First-principles data

With rVV10, we obtain for an isolated sheet of NbS2 (bilayer, 0° twist, S over deeper-lying S) a calculated energy gap of 0.0 eV.
With HSE06@PBE, we obtain for tetragonal Mg2SSe2TeZn2 (P-42_1m) ((2,2) superlattice) a calculated energy gap of 2.6 eV.
Calculations on an isolated sheet of Ga2SeTe (2L, θ = 180°, Se-over-hollow registry) with HSE06@PBE yield a calculated energy gap of 1.5 eV.
Calculations on tetragonal Ca2SeTe (P4/mmm) ((3,3) superlattice) with HSE06@PBE yield a calculated energy gap of 2.4 eV.
Calculations on an isolated sheet of GaInTe2 (untwisted bilayer, Te facing a hollow of the other layer) with r²SCAN+D4 yield a calculated energy gap of 1.3 eV.
Calculations on matlockite-type BaBrF (P4/nmm) with HSE06@PBE yield a calculated energy gap of 6.0 eV. When it is measured, the optical gap is 7.6 eV (excitation spectrum threshold).
Calculations on orthorhombic HfO4V (Cmmm) ((1,1) superlattice) with DFT-PBE yield a calculated energy gap of 0.0 eV.
With DFT-r2SCAN, we obtain for tetragonal Si2W a calculated energy gap of 0.0 eV. In the lab, Si2W (hexagonal, P6222) shows a band gap of 0.4 eV (film, resistivity vs temperature).
Calculations on tetragonal Br6CdCs2Pb (P4/mmm) ((1,1) superlattice) with HSE06@PBE yield a calculated energy gap of 1.4 eV.
Calculations on Sc2O3 (P-3m1) with DFT-HSE06 yield a calculated energy gap of 5.2 eV. As measured, Sc2O3 (Ia-3) has a band gap of 6.0 eV (approximate).
Calculations on Pb2Sn2S2TeSe (Pm) (1 + 1 superlattice) with DFT-PBE (remark: doubtful: the gap is so narrow that the bands may be crossed or inverted) yield a calculated energy gap of 0.1 eV.
With DFT-r2SCAN, we obtain for MgCdHg2Te4 (Pc) (2 + 2 superlattice) a calculated energy gap of 0.5 eV.
With DFT (LDA), we obtain for trigonal Al2As2GaN2Sb (P3m1) ((1,1) superlattice) a calculated energy gap of 0.0 eV.
Calculations on cubic SrTiO3 (Pm-3m) with DFT-HSE06 yield a calculated energy gap of 3.3 eV. Experimentally, it has a band gap of 3.2 eV (powder, photoelectrochemical photocurrent spectrum).
With HSE06@PBE, we obtain for AlAs a calculated energy gap of 2.1 eV. Experimentally, it has a band gap of 2.2 eV (0 K).
Calculations on tetragonal AlGaN2 (P-4m2) ((3,3) superlattice) with PBEsol+D3(BJ) yield a calculated energy gap of 2.7 eV.